First-principles data

HSE06 gives orthorhombic Al$_4$Cu$_2$Pt (Cmmm, No. 65) a calculated band gap of 0.00 eV. vdW-DF-cx predicts that SO2Cl2 (Fdd2) (at 6 GPa) (remark: without LO-TO splitting) has a highest zone-center phonon frequency of 1332 cm⁻¹. mBEEF predicts that rhombohedral Cd$_2$Ir$_3$Zr$_2$ (R$\bar{3}$m, No. 166) has a density of states within about 0.2 eV of the Fermi level of 0.489 states/eV per atom. GFN1-xTB (tight binding) predicts that monoclinic Ga$_2$InP$_3$ (C2/m, No. 12) has a volume of 24.0 Å³ per atom. SevenNet-l3i5 (machine-learned potential) predicts that rhombohedral Ag$_3$Ca$_2$Sn (R$\bar{3}$m, No. 166) has a shear modulus (Hill average) of 16.61 GPa, a Young's modulus (Hill average) of 44.73 GPa, an elastic constant C11 of 84.99 GPa, an elastic constant C12 of 40.20 GPa, an elastic constant C13 of 36.22 GPa and an elastic constant C33 of 54.59 GPa. HSE12s+SOC predicts that tetragonal AgIr$_7$ (P4/mmm, No. 123) (under biaxial strain of -1.5% in the (110) plane, other dimensions fixed) has a calculated band gap of 0.00 eV. PBEsol gives Sc4Au3In (R-3m) (at 1.5 GPa) a lowest optical phonon at the zone centre (negative if imaginary) of 26.72 cm⁻¹. LDA predicts that cubic AuGeSc (F$\bar{4}$3m, No. 216) (under uniaxial strain of +1.6% in the [111] direction) has a calculated band gap of 0.30 eV. HSE06 gives tetragonal Ga$_2$NiV (P4/mmm, No. 123) (remark: without LO-TO splitting) a highest zone-center phonon frequency of 282 cm⁻¹. WC gives tetragonal AuCs$_3$I$_2$ (I4/mmm, No. 139) (fixed Rb$_3$AuI$_2$ cell) a calculated band gap of 2.75 eV. PET-OMat-S (machine-learned potential) gives Hf2TaNbC4 (I4/mmm) an elastic constant C44 of 163.0 GPa, a Poisson's ratio (Hill average) of 0.214, a longitudinal speed of sound in a polycrystal of 6.570 km/s, a transverse speed of sound in a polycrystal of 3.963 km/s and an elastic Debye temperature of 572.0 K. r²SCAN gives hexagonal AgCuGa$_2$O$_4$ (P$\bar{6}$m2, No. 187) (biaxially strained by -1.2% in the (0001) plane) a lowest optical phonon at the zone centre (negative if imaginary) of 44.28 cm⁻¹. r²SCAN predicts that cubic O$_8$Sr$_6$Zr (Fm$\bar{3}$m, No. 225) (under uniaxial strain of +4.5% in the [111] direction) has a lowest optical phonon at the zone centre (negative if imaginary) of 57.76 cm⁻¹, a mean electronic relative permittivity of 3.382, a long-wavelength refractive index (mean over directions) of 1.839 and a birefringence (extraordinary less ordinary index) of 0.021. PBEsol predicts that WTi3N4 (Cmm2) (on the lattice of WMo3N4) has an electron-phonon coupling constant λ of 0.478 and an electrons' mean free path at 300 K of 3.064 nm. HSE06+D3 gives hexagonal boron tribromide (P6$_3$/m, No. 176) (under 4 GPa) a lowest optical phonon at the zone centre (negative if imaginary) of 46.24 cm⁻¹. HSE06+BSE gives wolframite-type ScNbO4 (P2/c) (+3% biaxial strain in the (001) plane) a binding energy of the lowest direct exciton of 0.639 eV, an energy of the lowest bright exciton of 4.560 eV and a refractive index at 589 nm with excitons of 2.342. HSE06 predicts that BaSrLu2Se6 (Cm) has a calculated smallest direct gap of 2.975 eV. r²SCAN predicts that NiPdIn4 (P4/mmm) has a density of 8.361 g/cm³, a mean distance to the nearest neighbour of 2.697 Å, a lattice constant a of 4.435 Å, a lattice constant c of 6.305 Å and a mean distance from the Pd site to its 8 nearest neighbours of 2.757 Å. PBEsol predicts that trigonal F$_6$Li$_2$Te (P$\bar{3}$1m, No. 162) has a lowest optical phonon at the zone centre (negative if imaginary) of 60.06 cm⁻¹, a mean electronic relative permittivity of 2.741, a long-wavelength refractive index (mean over directions) of 1.656 and a birefringence (extraordinary less ordinary index) of 0.004. PBEsol predicts that tetragonal O$_4$PtTe (I$\bar{4}$, No. 82) (remark: without LO-TO splitting) has a highest zone-center phonon frequency of 581 cm⁻¹. MACE-MPA-0 (machine-learned potential) gives FeCd3Se4 (P-42m) a shear modulus (Hill average) of 10.46 GPa, a Young's modulus (Hill average) of 28.96 GPa, a highest zone-centre vibration of the computed cell of 187.3 cm⁻¹, a Poisson's ratio (Hill average) of 0.384, a longitudinal speed of sound in a polycrystal of 3.262 km/s and a transverse speed of sound in a polycrystal of 1.417 km/s. PET-OMat-S (machine-learned potential) gives tetragonal Hf$_2$Mg$_3$Ru (P4/mmm, No. 123) an elastic constant C44 of 34.09 GPa, a Poisson's ratio (Hill average) of 0.321, a longitudinal speed of sound in a polycrystal of 3.714 km/s, a transverse speed of sound in a polycrystal of 1.909 km/s and an elastic Debye temperature of 231.5 K. vdW-DF3-opt2 gives rhombohedral Sb (R-3m) (remark: without LO-TO splitting) a highest zone-center phonon frequency of 146 cm⁻¹. Measurements on it find a highest zone-centre phonon of 155.8 cm⁻¹ (single crystal, 7 K, femtosecond pump-probe reflectivity). PBEsol predicts that orthorhombic CaGaPt$_2$Sr (Imm2, No. 44) has a bulk modulus of 81 GPa.